Simulation summary

With vdW-DF3-opt2, we obtain for a 2D sheet of ZrSnSe₄ (remark: doubtful) an electron work function of 6.04 eV. With r²SCAN, we obtain for In substituting for Sn in Ag2HgSnSe2Te2 [Fmm2] (1 in 4) a unit cell dimension a of 8.618 angstrom, a b of 8.999 angstrom, a c of 12.75 angstrom, a mean distance between the dopant and its 4 nearest neighbours of 2.705 angstrom and a lattice volume change on a per-atom basis of -0.436 %. Calculations on a (001)-oriented surface of orthorhombic MgLa₂ [Cmcm, no. 63] (5.7 Å film) with HSE12s (remark: doubtful: the cells may differ in a second way, such as a distortion that only some of them made, so their differences needn't come from the stated change) yield an average DOS within approximately ±0.2 eV of the Fermi level of 1.108 states/eV per atom. With HISS, we obtain for a lead substitutional on tin (Pb_Sn) in orthorhombic TiCoSn [Pnma, no. 62] (1 in 8) an average DOS within approximately ±0.4 eV of the Fermi level of 0.336 states/eV per atom. With PBEsol, we obtain for a (001) film of AgCl (about 8 Å thick, with Na for the outermost Ag) a theoretical bandgap energy of 1.90 eV. Calculations on the neutral calcium vacancy (V_Ca) (next to 6 Ba and 6 Ca) in tetragonal Ba₄Ca₅ [I4/mmm, no. 139] (27-atom cell) with HSE06 yield an average DOS within approximately ±0.4 eV of the Fermi level of 1.183 states/eV per atom. With r²SCAN, we obtain for a barium substitutional on lanthanum (Ba_La) (site 1 of 2) in hexagonal LaZnSn [P6₃/mmc, no. 194] (1 in 12) an energy of substitution of 0.45 eV. With PBEsol, we obtain for Cr2Ti3CN4 [R3m] an average DOS within approximately ±0.4 eV of the Fermi level of 0.528 states/eV per atom, a degree of spin polarisation around EF of 26.04 % and a largest local spin magnetic moment μ_spin of 2.036 μ_B. With r²SCAN, we obtain for Ga12Sn3Sb6TeS2 [Fmm2] a shear sound speed (polycrystalline) of 2.389 km/s and an elastic-constant Debye temperature TD of 260.5 K. Calculations on a hafnium substitutional on tungsten (Hf_W) in cubic WMnRu₂ [Fm3̄m, no. 225] (1 in 8) with PBEsol+DMFT yield a largest paramagnetic-state d-shell local moment at long times of 3.746 μ_B and a largest instantaneous d-electron local moment of 3.881 μ_B. With HSE06, we obtain for Al substituting for B (9-fold site) in Ba2Pd5B4 [C2/m] (1 in 12) an average DOS within approximately ±0.4 eV of the Fermi level of 0.240 states/eV per atom. Calculations on Al substituting for Zn in SrLa3Zn2 [P4/mmm] (1 in 8) with BEEF-vdW (remark: doubtful: it includes the strain energy of another functional's geometry) yield an energy of substitution of -0.06 eV. Calculations on the (11-20) surface of Nb4InC2P [P-6m2] (8.0 Å film) with HSEsol yield a theoretical bandgap energy of 0.00 eV. With r²SCAN, we obtain for orthorhombic LaZn₂Ga₂ [Fmmm, no. 69] a mean atomic volume of 19.5 Å3/atom. Calculations on orthorhombic K₂Ag₂GeSe₄ [Fddd, no. 70] with PBEsol yield a mean atomic volume of 26.8 Å3/atom. With LDA, we obtain for a (112̄0)-oriented surface of rhombohedral BaAuZnIn [R3m, no. 160] (11.4 Å film) (remark: doubtful) an average DOS within approximately ±0.2 eV of the Fermi level of 0.497 states/eV per atom. With PBEsol, we obtain for a (0001)-oriented surface of rhombohedral Fe₄Co₃ [R3̄m, no. 166] (11.3 Å film) an average DOS within approximately ±0.2 eV of the Fermi level of 0.706 states/eV per atom, a degree of spin polarisation around EF of -47.50 % and a largest local spin magnetic moment μ_spin of 3.000 μ_B. With r²SCAN, we obtain for a (101̄0)-oriented surface of trigonal Fe₂Co₂PtNi [P3̄m1, no. 164] (10.5 Å film) an average DOS within approximately ±0.2 eV of the Fermi level of 0.497 states/eV per atom, a degree of spin polarisation around EF of -41.34 % and a largest local spin magnetic moment μ_spin of 3.194 μ_B. Calculations on Au substituting for Pd in TaPd2 [Immm] (1 in 18) with PBEsol yield an energy of substitution of 0.31 eV. Calculations on a bismuth substitutional on titanium (Bi_Ti) in tetragonal K₂TiNbO₆ [P4mm, no. 99] (1 in 4) with r²SCAN yield a degree of spin polarisation around EF of -48.85 % and a largest local spin magnetic moment μ_spin of 0.383 μ_B. With optB88-vdW, we obtain for Cd substituting for Cu in YCuSnS3 [Ama2] (1 in 6) (remark: doubtful: it includes the strain energy of another functional's geometry) an energy of substitution of 1.45 eV. Calculations on a neutral selenium antisite on the tellurium site (Se_Te) (site 2 of 2) in triclinic Pb₇S₂Se₂Te₃ [P1̄, no. 2] (28-atom cell) with r²SCAN yield an average nearest-neighbor outward relaxation at the defect site of -0.099 angstrom and a maximum atomic displacement in the host lattice of 0.141 angstrom. With MACE-MPA-0 (machine-learned potential), we obtain for tetragonal Ba₄PBiO [I4mm, no. 107] a VRH shear modulus G of 16.00 GPa, an aggregate Young's modulus Y (VRH) of 41.44 GPa, a single-crystal elastic constant C11 of 56.36 GPa, a single-crystal elastic constant C12 of 26.44 GPa, a single-crystal elastic constant C13 of 18.39 GPa and a single-crystal elastic constant C33 of 64.01 GPa. With PBEsol, we obtain for the (110) surface of SrSnO3 [Cmcm] (6.1 Å film) a conduction band minimum below the vacuum level of 3.77 eV. Calculations on tetragonal SrCaMo₂O₈ [I4̄, no. 82] with PET-OMat-S (machine-learned potential) yield a VRH shear modulus G of 30.61 GPa, an aggregate Young's modulus Y (VRH) of 79.79 GPa, a highest Gamma-point phonon wavenumber of the calculated cell of 817.3 cm-1, a mixing energy relative to SrMoO₄ and CaMoO₄ in the I41/a structure of 7.150 meV per atom, a Poisson's ratio (Hill) of 0.303 and a polycrystalline longitudinal sound velocity of 5.003 km/s. With PET-OMat-S (machine-learned potential), we obtain for rhombohedral Sc₂Rh₄ZnSn [R3̄m, no. 166] a VRH shear modulus G of 69.66 GPa, an aggregate Young's modulus Y (VRH) of 181.2 GPa, a single-crystal elastic constant C11 of 252.7 GPa, a single-crystal elastic constant C12 of 105.6 GPa, a single-crystal elastic constant C13 of 96.52 GPa and a single-crystal elastic constant C33 of 259.8 GPa. With vdW-DF-C09, we obtain for a zinc substitutional on magnesium (Zn_Mg) in orthorhombic BaMgF₄ [Cmc2₁, no. 36] (1 in 4) a theoretical widest band gap in the vicinity of the Fermi level of 6.144 eV and a theoretical energy of the lowest unoccupied state relative to the highest occupied state of 6.144 eV. In experiments on undoped BaMgF4 (Cmc21), the optical gap is 9.5 eV (absorption onset from transmission and excitation spectra). With HSE06, we obtain for a platinum substitutional on iridium (Pt_Ir) in A15 V₃Ir (25% Pt) an average DOS within approximately ±0.4 eV of the Fermi level of 0.571 states/eV per atom. With HSE06, we obtain for the neutral selenium vacancy (V_Se) in orthorhombic Cd₄SSe₂Te [Amm2, no. 38] (32-atom cell) a theoretical widest band gap in the vicinity of the Fermi level of 1.556 eV and a theoretical energy of the lowest unoccupied state relative to the highest occupied state of 1.556 eV. With vdW-DF3-opt2, we obtain for hexagonal BaIr [P6₃/mmc, no. 194] (remark: doubtful: it includes the strain energy of another functional's geometry) an E_f of -0.20 eV atom⁻¹. With PET-OMat-S (machine-learned potential), we obtain for orthorhombic TiPt₄ [Imma, no. 74] a mean atomic volume of 15.8 Å3/atom. Calculations on the neutral magnesium vacancy (V_Mg) (9-fold site) in orthorhombic BaMg₅Ga₂ [Immm, no. 71] (32-atom cell, from the pure elements) with vdW-DF-cx (remark: doubtful: it includes the strain energy of another functional's geometry) yield a formation energy E_f of 1.39 eV.